crystal & space group & system & method & result & observed \\
\hline
Ti3Mo2Zr3C8 & P3m1 & - & PET-OMAD-S (machine-learned potential) & K$_{0}$ 166 GPa & - \\
orthorhombic MnGa & Cmcm, No. 63 & [100], [010] shear strain component = +3.6% & PET-OMat-S (machine-learned potential) & lowest optical phonon frequency at Γ (imaginary shown as negative) 58.69 1/cm & - \\
orthorhombic ordered RhCd$_{0.5}$Zn$_{1.5}$ & Cmmm, No. 65 & - & r2SCAN & E$_{f}$ -0.31 eV atom⁻¹ & - \\
ilmenite sodium niobium oxide & - & - & r2SCAN & calculated electronic band gap 4.57 eV & NaNbO3 (Pbcm): band gap 3.78 eV (295 K, spectroscopic ellipsometry) \\